Calculated properties

* Hf6GeSi (Pm-3): PET-OMAD-S (machine-learned potential) V/N 19.2 A^3/atom
* monoclinic Cu5 Ni1 Pt4 (C2/m, monoclinic): BEEF-vdW V/N 13.7 A^3/atom
* Hf2ZrO (Cc): LDA V/N 16.5 A^3/atom
* Ga3Al5PAs7 (Pm), +0.8% uniaxial strain along [001]: PBEsol V/N 22.6 A^3/atom
* ScNbZr6 (P-6m2): r2SCAN V/N 22.8 A^3/atom
* trigonal Ge2 Pt2 Ru5 Si2 (P3m1, trigonal): MACE-MPA-0 (machine-learned potential) V/N 14.9 A^3/atom
* trigonal Cl6 Cs2 Ta1 (P$\bar{3}$m1, trigonal): LDA V/N 26.2 A^3/atom; vs experiment: Cl6 Cs2 Ta1 (Fm-3m): volume = 30.10 Å³/atom (200 K, diffraction)
* B20-type MnGe: PET-OMat-S (machine-learned potential) V/N 13.7 A^3/atom